DFT results

With hybrid DFT (HSE06), we obtain for HgCd3S2Te2 [R3m, no. 160] an average electron effective mass of 0.09 mₑ.

With r2SCAN+rVV10, we obtain for Nb2FePb3O9 [P-3m1, no. 164] a total magnetic moment per atom of 0.27 μB/atom.

Calculations on Ga2O3 [Pnma, no. 62] (+2.25% uniaxial strain along [100]) with rev-vdW-DF2 yield a volume per atom of 11.7 Å³ per atom. When unstrained Ga2O3 (C2/m) is measured, the volume is 10.44 Å³/atom (273 K, diffraction).

With PET-OMat-S (machine-learned potential), we obtain for Ba2GeTe3 [P-3m1, no. 164] (on the lattice of Ba2SnTe3) a bulk modulus B0 of 25 GPa.

Calculations on Sn2HgCdCu4Te8 [Amm2, no. 38] (at 2 GPa) with DFT (PBEsol) yield a volume per atom of 28.5 Å³ per atom.

Calculations on Ta4WMo3 [C2/m] with EAM (force field) yield a volume per atom of 16.7 Å³ per atom.

With DFT (r2SCAN), we obtain for TaAl2 [P6422] (on the lattice of TaRu2) an average distance from each atom to its closest neighbor of 2.657 Å and a ⟨dNN⟩ (Al site, 10-fold coordination) of 2.739 Å.

Calculations on Ga7CdBa2 [P-4m2, no. 115] with PET-OMat-S (machine-learned potential) yield a lowest zone-centre optic mode frequency (negative when imaginary) of 43.67 1/cm.

With hybrid DFT (HSE06), we obtain for PbIr3Ca2 [R-3m, no. 166] a calculated bandgap energy of 0.00 eV.

Calculations on C2H6Cl5TaTe [Cmc21] (at 2 GPa) with DFT-LDA (remark: doubtful) yield an average electron effective mass of 2.52 mₑ.

With MS2, we obtain for Pb3F4Br2 [P-3m1, no. 164] an average electron effective mass of 0.76 mₑ.

Calculations on LaIr2Zn2 [I4/mmm] (+3.6% shear strain between [100] and [001]) with DFT (r2SCAN) yield an electronic density of states near the Fermi level (within about 0.2 eV) of 0.413 states/eV per atom, a strain energy of 1.618 meV atom⁻¹ and a shear component of the stress tensor of 0.773 GPa.

With MACE-MPA-0+D3(BJ) (machine-learned potential), we obtain for Li9NTe3 [Pm-3m] (remark: without LO-TO splitting) a highest optical phonon frequency at Γ of 479 1/cm.

With DFT (r2SCAN), we obtain for Al5In3Sb7As [R3m, no. 160] a calculated density of 4.754 g/cm3, an average distance from each atom to its closest neighbor of 2.666 Å, a length of lattice vector a of 4.426 Å, a cell length c of 86.89 Å and a ⟨dNN⟩ (In site, 4-fold coordination) of 2.786 Å.

With PBEsol+D3(BJ)+SOC, we obtain for AsCl5 [C2/m, no. 12] a calculated minimum vertical band gap of 1.049 eV.

With DFT (r2SCAN), we obtain for SnCo2Mg [P4/mmm, no. 123] a volume per atom of 13.9 Å³ per atom.

Calculations on Al4CdSbAs3Se [Pm, no. 6] (+0.75% biaxial strain in the (100) plane) with DFT (r2SCAN) yield a volume per atom of 25.4 Å³ per atom.

With DFT (r2SCAN), we obtain for PbCuLa [P63mc, no. 186] an electronic density of states near the Fermi level (within about 0.2 eV) of 0.196 states/eV per atom.

Calculations on Hg3Mg3Se5Te [P3m1, no. 156] with DFT (PBEsol) yield a Voigt–Reuss–Hill shear modulus of 13.50 GPa, an E_Hill of 36.95 GPa, an elastic tensor component C11 of 71.20 GPa, an elastic tensor component C12 of 39.38 GPa, an elastic tensor component C13 of 32.49 GPa and an elastic tensor component C33 of 69.85 GPa.

Calculations on Ga3InP3Sb [P3m1, no. 156] with r2SCAN0 (remark: doubtful) yield a calculated minimum vertical band gap of 0.859 eV.

Calculations on Al3Fe2RhHf3 [P-62m, no. 189] with DFT (PBEsol) yield a formation energy from the elements of -0.55 eV atom⁻¹.

With DFT (r2SCAN), we obtain for Ga6InAs3Sb4 [R3m, no. 160] (-1% biaxial strain in the (0001) plane) a length of lattice vector a of 4.202 Å, a cell length c of 73.31 Å, a calculated density of 5.532 g/cm3, an average distance from each atom to its closest neighbor of 2.554 Å, a shortest Ga–X distance (X in the first shell) of 2.453 Å and a longest Ga bond length in the first coordination shell of 2.662 Å.

With OFR2, we obtain for Nb2Ru2C3 [C2/m, no. 12] (+2% biaxial strain in the (010) plane) an electronic density of states near the Fermi level (within about 0.2 eV) of 0.406 states/eV per atom.

With HSEsol, we obtain for ErOH [F-43m, no. 216] a largest atomic spin magnetic moment of 2.939 μ_B.